{"compound": "WMo3Se6Te2", "space_group": "Pm, #6", "system": "neutral missing tellurium atom (VTe) (next to 2 Mo and 1 W), 24-atom supercell", "method": "PBE0", "calculated largest spacing between adjacent energy levels near the Fermi level [eV]": 1.276, "calculated energy gap between occupied and unoccupied states [eV]": 1.276}
{"compound": "MgCdSTe", "space_group": "I212121, #24", "method": "HSE06", "calculated largest spacing between adjacent energy levels near the Fermi level [eV]": 2.076, "calculated energy gap between occupied and unoccupied states [eV]": 2.076}
{"compound": "Ga2SiS", "space_group": "I-42d, #122", "method": "vdW-DF3-opt1", "calculated largest spacing between adjacent energy levels near the Fermi level [eV]": 1.233, "calculated energy gap between occupied and unoccupied states [eV]": 1.233}
{"compound": "cotunnite-type CaF2", "system": "cerium incorporated on the calcium sublattice (CeCa), 1 out of 8", "method": "RS-DDH", "remark": "doubtful: the step to a band edge, which was taken from another method's bands, may not hold here", "calculated largest spacing between adjacent energy levels near the Fermi level [eV]": 8.031, "measured": "undoped CaF2 (fluorite, Fm-3m): band gap 12.0 eV"}
{"compound": "MgPSe3", "system": "silicon incorporated on the phosphorus sublattice (SiP) in a sheet, 25% Si substitution", "method": "HSE06", "calculated largest spacing between adjacent energy levels near the Fermi level [eV]": 3.050, "calculated energy gap between occupied and unoccupied states [eV]": 0.000}
{"compound": "Ag3SbF12", "space_group": "P-1, #2", "system": "neutral missing silver atom (VAg) (2-fold site), 32-atom supercell", "method": "GW (G0W0 from r2SCAN)", "remark": "doubtful", "calculated largest spacing between adjacent energy levels near the Fermi level [eV]": 1.336, "calculated energy gap between occupied and unoccupied states [eV]": 1.336}
{"compound": "gurimite (Ba3V2O8)", "method": "GW (G0W0 from r2SCAN)", "calculated largest spacing between adjacent energy levels near the Fermi level [eV]": 6.250, "calculated energy gap between occupied and unoccupied states [eV]": 6.250, "measured": "band gap 3.8 eV (powder, diffuse reflectance)"}
{"compound": "In2Al5P2As5", "space_group": "Cm, #8", "system": "lead incorporated on the indium sublattice (PbIn) (next to 4 As), 1 out of 6", "method": "optB88-vdW", "calculated largest spacing between adjacent energy levels near the Fermi level [eV]": 0.765, "calculated energy gap between occupied and unoccupied states [eV]": 0.000}
{"compound": "SrMoGeO5", "space_group": "C2/c, #15", "method": "PBEsol", "remark": "doubtful: the moment doesn't fit the electron count, so bands are partly filled on this k-mesh", "calculated largest spacing between adjacent energy levels near the Fermi level [eV]": 2.043, "calculated energy gap between occupied and unoccupied states [eV]": 0.000}
{"compound": "MgMnBi2S4Br2", "space_group": "C2/m, #12", "method": "r2SCAN+rVV10", "remark": "not the ground state", "calculated largest spacing between adjacent energy levels near the Fermi level [eV]": 1.602, "calculated energy gap between occupied and unoccupied states [eV]": 1.602}
{"compound": "delafossite AgInO2", "space_group": "R-3m, #166", "system": "bismuth incorporated on the silver sublattice (BiAg), 1 out of 7", "method": "HSE06", "calculated largest spacing between adjacent energy levels near the Fermi level [eV]": 0.944, "calculated energy gap between occupied and unoccupied states [eV]": 0.471, "cell spin magnetic moment [μ_B]": 2, "measured": "undoped AgInO2 (R-3m): band gap 2.0 eV"}
{"compound": "BaZrAs2O8", "space_group": "C2/m, #12", "method": "HSE06", "calculated largest spacing between adjacent energy levels near the Fermi level [eV]": 5.810, "calculated energy gap between occupied and unoccupied states [eV]": 5.810}